Computed values

Within DFT-PBEsol, TaW2Ti [No. 44] is found to have a mean atomic volume of 16 Å3/atom.
Within DFT-PBEsol, GaAl3N4 [No. 12] is found to have a min. optical phonon freq. at Γ (imag. as negative) of 192.7 cm^-1, an average κL at 300 K of 24.25 W/m-K and an average κL at 300 K (isotopically pure) of 24.40 W/m-K.
LaIrAl [No. 189] was studied in hybrid DFT (HSE06), where its mean density of states in a window of roughly ±0.2 eV centred on EF equals 0.575 states/eV per atom.
Ru2IrSi3 [P4/mmm] was studied in DFT (LDA), where its mean atomic volume equals 13 Å3/atom.
Hf2Ta3Pt [No. 166] (on the lattice of Hf2V3Pt) was studied in DFT-PBEsol (remark: without LO-TO splitting), where its ω_max(Γ) equals 334 cm^-1.
Within SevenNet-0 (machine-learned potential), WPt2Ni2 [No. 12] (remark: doubtful: it relaxed to a cell whose proportions differ from the given one's by over 8%) is found to have a Hill-averaged shear modulus GH of 59.59 GPa, a modulus of elasticity (Hill average) of 165.8 GPa, an isotropic Poisson ratio (VRH) of 0.391, a longitudinal wave speed cL in a polycrystal of 4.441 km/s, a transverse elastic wave velocity in the polycrystal of 1.877 km/s and a Debye temperature (elastic) of 264.9 K.
Within rev-vdW-DF2, Te2As2S [No. 166] (at 4 GPa) is found to have a unit cell dimension a of 3.859 Å, a c of 27.44 Å, a calculated density of 6.154 g/cm³, a mean NN distance of 2.729 Å, a shortest As nearest-neighbour distance of 2.698 Å and a d_max from As to its first coordination shell of 2.776 Å.
SrIr3Ga2 [P6/mmm] was studied in hybrid DFT (HSE06), where its ΔHf equals -0.5 eV atom⁻¹.
Within hybrid DFT (HSE06), CaLaCd2Si2 [Imm2] is found to have a mean density of states in a window of roughly ±0.4 eV centred on EF of 0.423 states/eV per atom.
Within DFT (r2SCAN), Ge3Si5 [R3m] (-0.8% uniaxial strain along [0001]) (remark: without LO-TO splitting) is found to have an ω_max(Γ) of 497 cm^-1.
Within DFT (r2SCAN), Ag3Co3Se5S [No. 8] is found to have a calculated density of 6.560 g/cm³, a mean NN distance of 2.358 Å, a unit cell dimension a of 6.060 Å, a cell length b of 10.49 Å, a c of 7.655 Å and a β (conventional cell) of 105.4 °.
dilithium peroxide [No. 136] (at 3 GPa) was studied in hybrid DFT (HSE06), where its theoretical minimum direct band gap equals 5.870 eV. In the lab, LiO (P63/mmc) at ambient pressure shows an optical gap of 3.0 eV (powder, 295 K, UV/Vis diffuse reflectance).
Ca6ZrSe8 [No. 225] (-1.5% biaxial strain in the (001) plane) was studied in DFT-PBEsol, where its min. optical phonon freq. at Γ (imag. as negative) equals 70.81 cm^-1.
Rb2MgCl4 [No. 139] was studied in DFT (r2SCAN), where its theoretical band-gap energy equals 5.6 eV.
TiGaSi [Cmcm] (at 6 GPa) was studied in DFT (r2SCAN), where its mean density of states in a window of roughly ±0.2 eV centred on EF equals 0.463 states/eV per atom.
Within hybrid DFT (HSE06), Lu2S [No. 186] is found to have a theoretical band-gap energy of 0.0 eV.
BaSrPd2Zn2 [P-3m1] was studied in hybrid DFT (HSE06), where its theoretical band-gap energy equals 0.0 eV.
Within optB88-vdW, Sn4PN7 [No. 146] is found to have a CBM effective mass of 0.40 m₀.
Within rVV10, TaTiMoS6 [No. 156] (remark: without LO-TO splitting) is found to have an ω_max(Γ) of 418 cm^-1.
TaMnIr2 [No. 119] was studied in DFT (r2SCAN) (remark: not the ground state), where its ΔHf equals -0.5 eV atom⁻¹.
B2 iron monosilicide was studied in SCAN, where its mean density of states in a window of roughly ±0.2 eV centred on EF equals 0.162 states/eV per atom.
Rb4HClBr2 [No. 10] (-1% uniaxial strain along [001]) was studied in r2SCAN+D4, where its E_strained − E_unstrained equals 0.169 meV atom⁻¹ and its uniaxial stress σ (positive in tension) equals -0.146 GPa.
YZrInAl [No. 99] was studied in MS-B86bl, where its ΔHf equals -0.4 eV atom⁻¹.
zinc orthogermanate [No. 121] was studied in hybrid DFT (HSE06), where its theoretical band-gap energy equals 4.0 eV. When Zn2GeO4 (R-3) is measured, the band gap is 4.9 eV (300 K).
SiSSe [Ima2] (+2% biaxial strain in the (010) plane, other dimensions held) was studied in HSE06+D3 (remark: without LO-TO splitting), where its ω_max(Γ) equals 591 cm^-1.
WPt3 [No. 123] was studied in BEEF-vdW, where its mean atomic volume equals 16 Å3/atom.
VMg3Se4 [No. 215] was studied in DFT-PBEsol, where its min. optical phonon freq. at Γ (imag. as negative) equals 62.81 cm^-1.
Within DFT (r2SCAN), Fe2CoPb [No. 216] is found to have a calculated density of 11.04 g/cm³, a mean NN distance of 2.643 Å, a unit cell dimension a of 6.104 Å and a ⟨dNN⟩ (Pb site, 8-fold coordination) of 2.643 Å.
Within DFT (r2SCAN), ScZrAl [No. 129] is found to have a product of resistivity and electron mean free path along the c direction of 42.77 10⁻¹⁶ Ω m².
Within DFT (LDA), LaInS3 [No. 62] is found to have a CBM effective mass of 0.54 m₀.
LiScSe2 [P-3m1] was studied in WC, where its hole effective mass (harmonic mean over directions) equals 0.358 m₀.
SiO2 [P6322] (+2.4% uniaxial strain along [0001], other dimensions held) was studied in non-SCC DFTB (tight binding) (remark: without LO-TO splitting), where its ω_max(Γ) equals 1194 cm^-1. In experiments on unstrained SiO2 (P42/mnm), the highest zone-centre phonon is 966.2 cm⁻¹ (Raman).